| Formula | Symmetry | Case | Functional | Remark | Result | measured |
|---|---|---|---|---|---|---|
| ordered AlP0.5Sb0.5 | P3m1, No. 156 | - | DFT-LDA | - | harmonic average of the effective mass of holes over crystal directions 0.268 m₀ | - |
| SrTi2B2O7 | R32, No. 155 | - | DFT (PBE) | doubtful: it includes the strain energy of another functional's geometry | E_f -2.63 eV per atom | - |
| Ca2TiSnO6 | I4/m, No. 87 | - | WC | - | theoretical smallest direct gap 3.176 eV | - |
| ScGe | Cmcm | -0.5% biaxial strain in the (100) plane | DFT (PBEsol) | - | density of states within about 0.2 eV of the Fermi energy 0.496 states/eV per atom; average vF 4.461 10⁵ m/s; strain-induced change in total energy 0.678 meV per atom; average of the two in-plane principal stresses (tension taken as positive) -0.980 GPa | - |
| Ga7P6As | Imm2, No. 44 | - | DFT-LDA | doubtful: it includes the strain energy of another functional's geometry | E_f -0.37 eV per atom | - |
| RuPt2NiSi2 | R-3m, No. 166 | - | optB86b-vdW | - | density of states within about 0.2 eV of the Fermi energy 0.884 states/eV per atom | - |
| PtZnAl | F-43m, No. 216 | - | DFT (PBEsol) | - | unit-cell parameter a 5.882 Å; D_calc 9.384 g cm⁻³; mean nearest-neighbour distance 2.547 Å | - |
| ordered Sr0.5Ca0.5GaHF4 | I4/mmm, No. 139 | -2% biaxial strain in the (100) plane | DFT (PBEsol) | doubtful | harmonic average of the effective mass of holes over crystal directions 8.486 m₀; strain-induced change in total energy 6.765 meV per atom | - |
| ordered Ba0.5Sr0.5ZrO3 | P4/mmm, No. 123 | -3% biaxial strain in the (001) plane | DFT-LDA | - | unit-cell parameter a 3.988 Å; cell length c 8.348 Å; D_calc 6.295 g cm⁻³; mean nearest-neighbour distance 2.178 Å; minimum first-shell coordination distance d_min of Zr 1.994 Å; largest Zr–ligand distance in the first coordination shell 2.118 Å | - |
| WSi2 | P4/mmm, No. 123 | - | RPBE | - | volume per atom 16.4 A^3/atom | WSi2 (I4/mmm): volume 13.48 Å³/atom (diffraction) |
| LaHF | F-43m, No. 216 | at 12 GPa | DFT (PBEsol) | - | volume per atom 13.8 A^3/atom | - |
| ordered ZnS0.25Se0.5Te0.25 | Pm, No. 6 | - | Stillinger-Weber (force field) | - | volume per atom 23.6 A^3/atom | - |
| WVO4 | Cmmm, No. 65 | +1% biaxial strain in the (010) plane, other dimensions held | DFT (PBE) | - | total magnetic moment per atom 0.37 μB per atom | - |
| HfSnS4 | C2/m | -3.6% uniaxial strain along [001], other dimensions held | PBE+D3(BJ) | - | mean nearest-neighbour distance 2.543 Å; minimum first-shell coordination distance d_min of Hf 2.534 Å; largest Hf–ligand distance in the first coordination shell 2.550 Å | - |
| Sn3Se2Te | P-3m1, No. 164 | +1.5% biaxial strain in the (0001) plane, other dimensions held | DFT (PBE) | - | lowest ω_opt(Γ) (< 0 if imaginary) -58.97 1/cm | - |
| paraelectric LiNbO3 | - | +1.5% biaxial strain in the (0001) plane | DFT (PBE) | - | unit-cell parameter a 5.300 Å; cell length c 13.64 Å; D_calc 4.439 g cm⁻³; mean nearest-neighbour distance 2.009 Å; minimum first-shell coordination distance d_min of Li 2.042 Å; largest Li–ligand distance in the first coordination shell 2.042 Å | unstrained LiNbO3 (R-3c): a = 5.138, c = 13.499 Å (diffraction); unstrained LiNbO3 (R3c): density 4.64 g/cm³ (298 K) |
| TiGaSb | Fdd2, No. 43 | +2.25% shear strain between [001] and [010] | DFT-LDA | - | density of states within about 0.2 eV of the Fermi energy 0.389 states/eV per atom | - |
| TiMoN | Imma, No. 74 | +0.5% uniaxial strain along [010] | DFT (PBEsol) | - | density of states within about 0.2 eV of the Fermi energy 0.606 states/eV per atom; strain-induced change in total energy 0.367 meV per atom; uniaxial tensile stress (negative in compression) 2.027 GPa | - |
| Fe4S3Te | P4mm | +2% biaxial strain in the (001) plane | vdW-DF | doubtful | density of states within about 0.2 eV of the Fermi energy 0.612 states/eV per atom | - |
| TiHfSiGe | Pmmm | - | PET-OMAD-S (machine-learned potential) | without LO-TO splitting | highest-frequency Γ mode without LO–TO splitting 344 1/cm | - |
| CdIn2Se4 | P-42m | +1% biaxial strain in the (001) plane, other dimensions held | HSE06@PBE | - | theoretical smallest direct gap 1.641 eV | unstrained CdIn2Se4 (P-42m): smallest direct gap 1.72 eV (photocurrent spectral response in a photoelectrochemical cell) |
| Au5Ga | R32, No. 155 | +2% biaxial strain in the (11-20) plane, other dimensions held | DFT (PBEsol) | doubtful | strain-induced change in total energy 12.60 meV per atom | - |
| SbAlPAs | Pmm2, No. 25 | - | LAK | - | density of states within about 0.4 eV of the Fermi energy 0.244 states/eV per atom | - |
| ordered In0.2Ga0.2Al0.6As | R3m, No. 160 | +1.5% biaxial strain in the (0001) plane, other dimensions held | HSEsol | - | theoretical energy band gap 0.89 eV | - |
| ordered Ge0.5Si0.5O2 | Cmmm, No. 65 | +3% uniaxial strain along [010] | r2SCAN meta-GGA | doubtful: it includes the strain energy of another functional's geometry | strain-induced change in total energy 13.01 meV per atom | - |
| VFeP2S6 | C2 | - | rVV10 | - | maximum local spin moment 2.961 Bohr magnetons | - |
| HfTiO4 | P-4m2 | at 6 GPa | r2SCAN meta-GGA | - | volume per atom 10.1 A^3/atom | - |
| K3VO4 | I-42m | at 4 GPa | DFT (PBEsol) | - | volume per atom 18.1 A^3/atom | K3VO4 (I-42m) at ambient pressure: volume 17.82 Å³/atom (diffraction) |
| cubic In2Ge2O7 | - | -0.5% biaxial strain in the (110) plane | GLLB-SC | - | theoretical smallest direct gap 3.433 eV | unstrained In2Ge2O7 (C2/m): band gap 4.43 eV |
| Nb3MoO8 | C222, No. 21 | - | DFT (PBEsol) | - | volume per atom 11.4 A^3/atom | - |
| GeSb2S2Te2 | R3m, No. 160 | at 6 GPa | rev-vdW-DF2 | - | volumetric strain -10.24 % | - |
| Pt2CuAl6 | P-3m1 | at 6 GPa | r2SCAN meta-GGA | - | theoretical energy band gap 0.00 eV | - |